DFT results

Q: What does r2SCAN give for K$_2$O$_2$Zn (Ibam, no. 72)?
A: The formation energy is -1.5 eV/atom.

Q: What does r2SCAN give for the (110) surface of CoNi (Fd-3m)?
A: The surface energy is 2.5 J/m2.

Experiment gives Sb2O5 (C2/c) a formation enthalpy of -971.9 kJ/mol, or -1.439 eV/atom (298 K).
Q: What does r²SCAN+rVV10 give for Sb2O5 (C2/c)?
A: The formation energy is -1.5 eV/atom.

Task: estimate the r2SCAN result for Hf$_2$InMo(001) surface (P4/mmm, no. 123).
Answer: surface energy 1.5 J/m2

Task: estimate the r2SCAN result for Fe$_{13}$Ir$_3$ (Pm$\bar{3}$m, no. 221).
Answer: shear modulus 89 GPa and Young's modulus 233 GPa

Task: estimate the r2SCAN result for the (110) surface of KGaH4 (Pnma).
Answer: surface energy 0.2 J/m2

Task: estimate the the RPA on a reaction (on r²SCAN's orbitals) result for rock-salt sodium hydride.
Answer: energy to give off H2 by the RPA 1.31 eV per molecule

Task: estimate the r2SCAN result for Li$_3$PdSr (I4mm, no. 107).
Answer: shear modulus 11 GPa and Young's modulus 28 GPa

Task: estimate the AFQMC on the volume (with the RPA's size correction) result for ilmenite-type zinc metatitanate (R$\bar{3}$, no. 148).
Answer: bulk modulus by AFQMC 179.2 GPa, volume by AFQMC 10.34 Å³ per atom and correction by AFQMC to the volume 0.4 %

Q: What does r2SCAN give for CoAs2 (P21/c)?
A: The energy to give off solid As is 0.42 eV per As atom and the mass that the first step gives off as As is 71.8 %.

Q: What does r²SCAN+rVV10 give for La$_2$PbTe (R$\bar{3}$m, no. 166)?
A: The bulk modulus is 51 GPa.

Q: What does r²SCAN+rVV10 give for Rb$_5$Se$_4$Tl(001) surface (Pmmn, no. 59)?
A: The surface energy is 0.3 J/m2.

Q: What does r²SCAN+U give for La$_4$LiNiO$_8$ (Cmmm, no. 65)?
A: The shear modulus is 82 GPa and the Young's modulus is 207 GPa.

Q: What does r2SCAN give for YS2 (C2/m)?
A: The volume is 23 Å³/atom.

Q: What does an independent-particle absorption spectrum (r²SCAN, shifted to HSE06's gap) give for In$_3$LaS$_6$ (P2$_1$/m, no. 11) (gap: HSE06, wavelength: 589, thickness: 500)?
A: The calculated height of the onset of absorption above the band gap is 0.18 eV, the refractive index at 589 nm is 3.00 and the birefringence at 589 nm is 0.182.

Task: estimate the r2SCAN result for CN$_4$Si$_2$(111) surface (Aea2, no. 41) (remark: may be polar).
Answer: surface energy 1.7 J/m2

Task: estimate the r²SCAN+rVV10 result for SiP4Se8 (F-43m).
Answer: volume 23 Å³/atom

Task: estimate the r2SCAN result for triclinic Dy2CuGe4O12 (P-1, No. 2).
Answer: bulk modulus 103 GPa

Task: estimate the r2SCAN result for TiV$_7$ (R$\bar{3}$m, no. 166).
Answer: volume 14 Å³/atom

Task: estimate the HSE06+D3 result for K$_2$PtTe$_2$ (Immm, no. 71).
Answer: calculated band gap 1.4 eV

Q: What does r2SCAN give for Cs$_2$S$_3$Si (C2/m, no. 12)?
A: The volume is 34 Å³/atom.

When C3Sc4 (I-43d) is measured, the bulk modulus is 157 GPa.
Task: estimate the r²SCAN+rVV10 result for C$_3$Sc$_4$ (I$\bar{4}$3d, no. 220).
Answer: bulk modulus 122 GPa

Task: estimate the r2SCAN result for the (201) surface of NaP5 (Pnma).
Answer: surface energy 0.5 J/m2

Q: What does r2SCAN give for AlH$_6$K$_2$Li (R$\bar{3}$m, no. 166)?
A: The energy to give off H2 is 1.05 eV per molecule and the mass that the first step gives off as H2 is 3.13 %.

Task: estimate the r2SCAN result for BaCl$_6$Pb$_2$ (P$\bar{3}$1m, no. 162).
Answer: formation energy -1.9 eV/atom

Q: What does r2SCAN give for Ca$_2$N$_8$Si$_5$ (Cc, no. 9)?
A: The bulk modulus is 175 GPa.

Q: What does r2SCAN give for GdInZn (P6$_3$/mmc, no. 194)?
A: The largest atomic moment is 7.28 μB, the magnetisation is 1.28 T, the size of the spin polarisation at Fermi level is 1 % and the lead of parallel spins over the best other order is 16 meV per magnetic atom.

Q: What does r2SCAN give for sodium perrhenate (I4$_1$/a, no. 88)?
A: The bulk modulus is 32 GPa.

Task: estimate the r²SCAN+rVV10 result for Ba$_5$O$_2$Sb$_2$ (P4/mmm, no. 123).
Answer: shear modulus 17 GPa and Young's modulus 46 GPa

Q: What does r2SCAN give for C1b CoMnSb?
A: The bulk modulus is 103 GPa.

Task: estimate the r2SCAN result for SSeSi (P2$_1$/c, no. 14).
Answer: electronic permittivity by r2SCAN 4.37

Task: estimate the r2SCAN result for a (100) slab of intermetallic NdNi2Bi2 (#129) (no spin).
Answer: work function 4.0 eV